Simulation summary

Crystal & Space group & Case & Functional & Remark & Result & expt. \\
\hline
Au1 Fe3 & No. 221 & - & DFT-LDA & - & net magnetic moment 1.80 μB per atom & - \\
CsHgSbSe3 & Cmc21 & - & PBE0@PBE & - & computed smallest direct gap 2.397 eV & CsHgSbSe3 (Cmcm): band gap 1.6 eV (powder, diffuse reflectance) \\
S2 Se1 Te1 Zn4 & No. 160 & - & PET-OMAD-S (machine-learned potential) & - & shear modulus (Hill average) 28.77 GPa; Young's modulus (Hill average) 74.91 GPa; elastic constant C11 107.4 GPa; elastic constant C12 43.46 GPa; elastic constant C13 36.38 GPa; elastic constant C33 120.9 GPa & - \\
Al1 Ga1 In2 O6 & No. 146 & - & DFT (PBEsol) & - & mean electron effective mass 0.23 electron masses & - \\
LaYAl2O6 & P4/mmm & - & DFT (PBEsol) & - & computed smallest direct gap 3.217 eV & - \\
C1 Sn1 Ti2 & No. 194 & lattice fixed to that of Hf₂CSn & PET-MAD-S 1.6 (machine-learned potential) & - & lowest optical phonon at the zone centre (negative if imaginary) 42.09 cm⁻¹ & - \\
NaCl-type TlI & - & - & r2SCAN meta-GGA & doubtful: it includes the strain energy of another functional's geometry & energy relative to the CsCl type structure -20.65 meV/atom & - \\
Sc3InN4 & R-3m & +1.2% uniaxial strain along [1-100] & PET-OMat-S (machine-learned potential) & - & volume 12.0 Å³ per atom & - \\
Mg1 O2 Zn1 & No. 166 & - & DFT-LDA & - & computed band gap 2.89 eV & Mg1 O2 Zn1 (alloy, P63mc): band gap 4.5 eV (film) \\
Al10 Mo1 W1 & No. 149 & under 8 GPa & DFT (PBE) & - & volume 14.5 Å³ per atom & - \\
wurtzite CuI & P63mc & +0.8% uniaxial strain along [0001] & B3LYP & - & computed band gap 2.65 eV & unstrained CuI (F-43m): band gap 3.0 eV \\
Ag2 Al9 Cu1 & No. 123 & - & PET-OMat-S (machine-learned potential) & - & bulk modulus 78 GPa & - \\
Hf1 N2 Zr1 & No. 187 & ε = -2.25% along [11̄00], all other strain components zero & DFT (PBEsol) & - & mean distance to the nearest neighbour 2.223 Å; shortest distance from N to its first shell of neighbours 2.216 Å; longest distance from N to its first shell of neighbours 2.268 Å & - \\
I1 N1 Ni3 Sn2 & No. 160 & ε = -1.5% along [11̄00], all other strain components zero & MACE-MPA-0 (machine-learned potential) & - & energy relative to the unstrained cell 0.864 meV/atom; uniaxial stress, positive in tension -1.079 GPa & - \\
As2 In3 P1 & No. 119 & - & GFN1-xTB (tight binding) & - & shear modulus (Hill average) 16.87 GPa; Young's modulus (Hill average) 46.09 GPa; elastic constant C11 84.07 GPa; elastic constant C12 37.90 GPa; elastic constant C13 49.69 GPa; elastic constant C33 73.06 GPa & - \\
Co2 Si1 Sn1 & No. 44 & -1% isotropic strain within the (100) plane & r2SCAN meta-GGA & - & computed band gap 0.00 eV & - \\
GeBiSb3S7 & P3m1 & at 1 GPa & rVV10 & - & lattice constant a 3.964 Å; lattice constant c 21.37 Å; density 4.976 g/cm³; mean distance to the nearest neighbour 2.741 Å; shortest distance from Sb to its first shell of neighbours 2.697 Å; longest distance from Sb to its first shell of neighbours 2.943 Å & - \\
high-temperature clinopyroxene LiCrSi₂O₆ & - & FM state & PBE+U & - & net magnetic moment 0.30 μB per atom & - \\
C2 Hf1 Si1 & No. 156 & +3% isotropic strain within the (0001) plane & HSE06@PBE & - & computed smallest direct gap 1.732 eV & - \\
Cd1 Se4 Zn3 & No. 25 & (100) biaxial strain, ε_∥ = +3.6%, ε_⊥ = 0 & DFT (PBE) & - & computed smallest direct gap 0.538 eV & Cd1 Se4 Zn3 (alloy, F-43m): band gap 2.46 eV (film, 15 K, photoluminescence) \\
Au1 Cl6 K2 P1 & No. 225 & - & PET-OMat-S (machine-learned potential) & - & lowest optical phonon at the zone centre (negative if imaginary) -39.41 cm⁻¹ & - \\
Ni1 P1 & No. 63 & - & DFT-LDA & - & density of states within about 0.2 eV of the Fermi level 0.419 states/eV per atom; mean Fermi velocity 6.537 10⁵ m/s & - \\
Sr2GaSbO6 & P4/mbm & - & DFT (PBEsol) & - & volume 12.3 Å³ per atom & - \\
Cs2 S3 & No. 36 & - & r2SCAN meta-GGA & - & hole mass (harmonic mean over directions) 3.828 m_e & - \\
Hf1 N2 V1 & No. 123 & - & DFT (PBE) & not the ground state & lowest optical phonon at the zone centre (negative if imaginary) 140.3 cm⁻¹ & - \\
rutile TiO₂ & No. 136 & +0.75% isotropic strain within the (100) plane & DFT-LDA & - & computed band gap 1.78 eV & unstrained TiO2 (rutile, P42/mnm): band gap 3.03 eV (direct forbidden) \\
Ca1 O6 Sr1 Ta2 & No. 44 & - & DFT-LDA & - & formation energy -3.27 eV per atom & - \\
Mg1 Se4 Zn3 & No. 6 & - & MACE-MPA-0 (machine-learned potential) & - & bulk modulus 53 GPa & - \\
Nb1 O8 Sc1 Si2 & No. 119 & - & MACE-MPA-0+D3(BJ) (machine-learned potential) & - & shear modulus (Hill average) 90.87 GPa; Young's modulus (Hill average) 238.3 GPa; elastic constant C11 367.7 GPa; elastic constant C12 78.82 GPa; elastic constant C13 143.7 GPa; elastic constant C33 452.5 GPa & - \\
Al4AsSb3 & R3m & +1% biaxial strain in the (0001) plane & DFT (PBE) & - & hole mass (harmonic mean over directions) 0.163 m_e; energy relative to the unstrained cell 2.015 meV/atom; mean in-plane stress, positive in tension 1.113 GPa & - \\
Ge1 O8 Si2 Sn1 & No. 35 & - & DFT (PBE) & - & volume 9.5 Å³ per atom & - \\
CdCl2 & R-3m & +0.75% uniaxial strain along [1-100] & rev-vdW-DF2 & - & computed smallest direct gap 3.425 eV & unstrained CdCl2 (R-3m): band gap 6.4 eV (single crystal, near-normal-incidence reflectance) \\